Calculated properties

Q: What does DFT (PBEsol) give for BeZn2Se2Te (space group P3m1)?
A: The enthalpy of formation is -0.57 eV per atom.

Task: estimate the HSE06 hybrid DFT result for AgGaO$_{2}$ (space group I-42d) (-1.2% uniaxial strain along [110]).
Answer: mean transverse strain ε$_{trans}$ 0.516 %

Task: estimate the r2SCAN meta-GGA result for CsSrSb2As2 (space group Pm).
Answer: cell volume per atom 33.9 Å³/atom

Task: estimate the MACE-MPA-0 (machine-learned potential) result for Sc$_{2}$HfNbGe$_{2}$ (space group P-4m2) (remark: without LO-TO splitting).
Answer: highest optical phonon frequency at Γ 196 cm-1

Q: What does DFT (PBEsol) give for Ca$_{2}$Sn$_{4}$Se$_{5}$S (space group Cmmm)?
A: The isotropic shear modulus μ (Hill approximation) is 30.23 GPa, the E$_{Hill}$ is 76.68 GPa, the highest Γ-point phonon frequency of the simulation cell is 196.7 cm-1, the mixing energy relative to CaSn$_{2}$S$_{3}$ and CaSn$_{2}$Se$_{3}$ in the I4/mmm structure is 0.086 meV per atom, the polycrystalline Poisson's ratio ν (Hill average) is 0.268 and the longitudinal wave velocity of the polycrystalline aggregate is 4.253 km s⁻¹.

Task: estimate the HSE06+D3 result for GaCl2Br (space group C2/m) (at 1.5 GPa).
Answer: calculated electronic band gap 5.09 eV

Task: estimate the HSEsol result for Ti$_{3}$Ru$_{2}$PtFe$_{3}$Al$_{3}$ (space group Imm2).
Answer: mean density of states in a window of roughly ±0.4 eV centred on E$_{F}$ 0.462 states/eV per atom

Q: What does DFT (PBEsol) give for FrCsAt2 (space group P4/mmm) (-0.8% biaxial strain in the (001) plane)?
A: The cell volume per atom is 49.6 Å³/atom.

Q: What does PET-OMat-S (machine-learned potential) give for CrNiSe$_{2}$ (space group P-31m) (on the lattice of TiCrSe2) (remark: doubtful: it relaxed to a cell whose proportions differ from the given one's by over 8%)?
A: The lowest optical phonon frequency at Γ (imaginary shown as negative) is 53.63 cm-1.

Task: estimate the HSE12 result for ordered Ga$_{0.6}$In$_{0.4}$Bi (space group I-4m2) (+1.6% biaxial strain in the (100) plane).
Answer: cell volume per atom 35.0 Å³/atom

Q: What does PET-OMat-S (machine-learned potential) give for Zr$_{2}$W$_{2}$C$_{3}$ (space group Imm2) (remark: without LO-TO splitting)?
A: The highest optical phonon frequency at Γ is 725 cm-1.

Task: estimate the optB88-vdW result for LaO$_{2}$ (space group I4$_{1}$/amd).
Answer: mean density of states in a window of roughly ±0.2 eV centred on E$_{F}$ 1.966 states/eV per atom and relative energy vs. the Immm polymorph 461.1 meV per atom

Task: estimate the PET-OMat-S (machine-learned potential) result for ZrPtGa (space group P6$_{3}$/mmc).
Answer: enthalpy of formation -0.92 eV per atom

Task: estimate the WC result for Nb$_{6}$VAl (space group Pm-3) (remark: doubtful: it includes the strain energy of another functional's geometry).
Answer: enthalpy of formation -0.08 eV per atom

Task: estimate the r2SCAN0 result for BeHg$_{2}$ZnTe$_{4}$ (space group Pmm2).
Answer: cell volume per atom 29.7 Å³/atom

Task: estimate the r2SCAN meta-GGA result for Ca$_{2}$CdTeO$_{6}$ (space group R3).
Answer: cell volume per atom 13.2 Å³/atom

Q: What does r2SCAN meta-GGA give for Cd$_{3}$Zn$_{3}$SeTe$_{5}$ (space group P3m1) (+3% uniaxial strain along [0001])?
A: The lowest optical phonon frequency at Γ (imaginary shown as negative) is 21.22 cm-1.

Task: estimate the AM05 result for PtNi4 (space group I4/m).
Answer: mean density of states in a window of roughly ±0.4 eV centred on E$_{F}$ 1.524 states/eV per atom, electron spin polarization in an energy window around E$_{F}$ -57.41 % and highest spin magnetic moment among all atomic sites 0.659 μ_B

Q: What does r2SCAN meta-GGA give for Ag3BiSe4 (space group P-43m)?
A: The mean density of states in a window of roughly ±0.2 eV centred on E$_{F}$ is 0.548 states/eV per atom.

Q: What does optB88-vdW give for Ti$_{3}$Cu (space group I4/mmm)?
A: The mean density of states in a window of roughly ±0.2 eV centred on E$_{F}$ is 1.447 states/eV per atom and the average Fermi velocity is 1.855 10⁵ m/s.

Task: estimate the r2SCAN+rVV10+SOC result for AgC$_{2}$N$_{3}$ (space group Pnma).
Answer: cell volume per atom 13.7 Å³/atom
Measurements on it find a volume of 14.53 Å³/atom (diffraction).

Q: What does DFT (PBEsol) give for Zr3ZnC (space group Pm-3m)?
A: The cell volume per atom is 17.9 Å³/atom.

Task: estimate the r2SCAN meta-GGA result for MgScNi (space group I4mm).
Answer: enthalpy of formation -0.24 eV per atom

Task: estimate the sX-LDA result for Ge5Si2C (space group Cmm2).
Answer: mean density of states in a window of roughly ±0.2 eV centred on E$_{F}$ 0.057 states/eV per atom